Simulation summary

With r²SCAN, we obtain for trigonal InSiO3 in P-31m an ε_elec from r2SCAN of 3.48.

With r²SCAN, we obtain for cubic YbIn3 in Pm-3m a volume per atom of 24.4 Å³ per atom. Experimentally, YbIn3 (Pm-3m) has a volume of 24.51 Å³/atom (diffraction).